Compound  Symmetry  System  Theory  Remark  top zone-centre optical mode [cm-1]  expt.
AlGaO₃  R32, no. 155  -  SevenNet-l3i5 (machine-learned potential)  without LO-TO splitting  685  -
AlSb  F4̄3m, no. 216  biaxial ε∥ = +3%, (111) plane  PBEsol  without LO-TO splitting  304  unstrained AlSb (F-43m): highest zone-centre phonon 319 cm⁻¹ (infrared reststrahlen reflectivity)